* perovskite lanthanum rhodate: SCAN unit-cell edge length a 5.718 Å, unit-cell edge length b 7.891 Å, cell parameter along the c axis 5.522 Å; vs lab value: a = 3.94 Å (perovskite, only a listed, on the paper's own axes)
* K3Ta2AsSe11 (space group Cc): optB88-vdW unit-cell edge length a 14.983 Å, unit-cell edge length b 12.969 Å, cell parameter along the c axis 9.956 Å, lattice angle β 100.31 deg
* γ-Ag2WO4 (space group Fd-3m): RPBE unit-cell edge length a 9.690 Å; vs lab value: a = 9.35 Å (powder)
* thulium nickel borocarbide (TmNi2B2C) (space group I4/mmm): optB86b-vdW unit-cell edge length a 3.477 Å, cell parameter along the c axis 10.475 Å; vs lab value: a = 3.487, c = 10.586 Å (295 K, neutron diffraction)
* monoclinic germanium phosphide (space group C2/m): DFT (r2SCAN) unit-cell edge length a 16.347 Å, unit-cell edge length b 3.632 Å, cell parameter along the c axis 9.615 Å, lattice angle β 106.75 deg; vs lab value: a = 15.195, b = 3.634, c = 9.194 Å (single crystal, single-crystal X-ray diffraction, on the paper's own axes)
* EuZnGeS4 (space group Fddd): DFT (PBE) unit-cell edge length a 12.280 Å, unit-cell edge length b 20.512 Å, cell parameter along the c axis 20.563 Å; vs lab value: a = 12.234, b = 20.398, c = 20.682 Å (296 K, diffraction, on the paper's own axes)
* lithium tetraborate (Li2B4O7) (space group I4_1cd): DFT-LDA unit-cell edge length a 9.319 Å, cell parameter along the c axis 10.224 Å; vs lab value: a = 9.477, c = 10.286 Å (tetragonal)
* tetragonal pentamolybdenum trisilicide (space group I4/mcm): DFT (r2SCAN) unit-cell edge length a 9.642 Å, cell parameter along the c axis 4.894 Å; vs lab value: a = 9.648, c = 4.91 Å (W5Si3 type)
* rhombohedral antimony telluride: vdW-DF2 unit-cell edge length a 4.514 Å, cell parameter along the c axis 32.722 Å; vs lab value: a = 4.26, c = 30.44 Å
* gamma-silicon nitride (space group Fd-3m): DFT (PBEsol) unit-cell edge length a 7.749 Å; vs lab value: a = 7.8 Å (γ, powder, X-ray diffraction)
* gold monoselenide (AuSe) (space group C2/m): hybrid DFT (HSE06) unit-cell edge length a 9.786 Å, unit-cell edge length b 3.685 Å, cell parameter along the c axis 6.366 Å, lattice angle β 102.18 deg; vs lab value: a = 8.355, b = 3.663, c = 6.262 Å (X-ray diffraction, on the paper's own axes)
* double perovskite Ba2YbTaO6: HSE06+D3 unit-cell edge length a 8.325 Å; vs lab value: a = 8.39 Å (diffraction)
* rocksalt neodymium nitride: r2SCAN0 unit-cell edge length a 5.145 Å; vs lab value: a = 5.151 Å (NaCl type)
* iodine monochloride (ICl) (space group P2_1/c): DFT (PBE) (remark: it relaxed far from the starting structure) unit-cell edge length a 12.352 Å, unit-cell edge length b 5.794 Å, cell parameter along the c axis 11.906 Å, lattice angle β 110.35 deg
* fluorite-type CoSi2 (space group Fm-3m): rev-vdW-DF2 unit-cell edge length a 5.347 Å; vs lab value: a = 5.35 Å (C1)
* orthorhombic germanium selenide: SCAN unit-cell edge length a 11.075 Å, unit-cell edge length b 3.801 Å, cell parameter along the c axis 4.615 Å; vs lab value: a = 10.828, b = 3.834, c = 4.382 Å (orthorhombic Pnma, 300 K, Pnma setting, powder XRD, on the paper's own axes)
* rutile CrO2 (space group P42/mnm): B3LYP unit-cell edge length a 4.412 Å, cell parameter along the c axis 2.941 Å; vs lab value: a = 4.41, c = 2.91 Å (tetragonal)
* zincblende beryllium sulfide (space group F-43m): r2SCAN+rVV10 unit-cell edge length a 4.858 Å; vs lab value: a = 4.862 Å (zinc blende)
* barium zinc pyrophosphate (BaZnP2O7) (space group P-1): r2SCAN+D4 unit-cell edge length a 5.298 Å, unit-cell edge length b 7.281 Å, cell parameter along the c axis 7.568 Å, unit cell angle ∠(b, c) 102.51 deg, lattice angle β 92.29 deg, unit-cell parameter γ 94.13 deg
* CeSn3 (space group Pm-3m): DFT (r2SCAN) unit-cell edge length a 4.724 Å; vs lab value: a = 4.722 Å (ordered Cu3Au type)
* Sr2CaWO6 (space group P2_1/c): HSEsol unit-cell edge length a 5.701 Å, unit-cell edge length b 5.829 Å, cell parameter along the c axis 9.927 Å, lattice angle β 125.20 deg; vs lab value: a = 5.77, b = 5.854 Å (powder X-ray diffraction, on the paper's own axes)
* Heusler Ni2TiIn: r2SCAN+D3 unit-cell edge length a 6.033 Å; vs lab value: a = 6.099 Å (Cu2MnAl type)
* paramelaconite (Cu4O3): rev-vdW-DF2 unit-cell edge length a 5.867 Å, cell parameter along the c axis 9.863 Å; vs lab value: a = 5.84, c = 9.93 Å (paramelaconite, tetragonal)
* Ag5IO6 (space group R-3c): r2SCAN+D4 unit-cell edge length a 5.867 Å, cell parameter along the c axis 32.483 Å; vs lab value: a = 5.937, c = 32.147 Å (diffraction)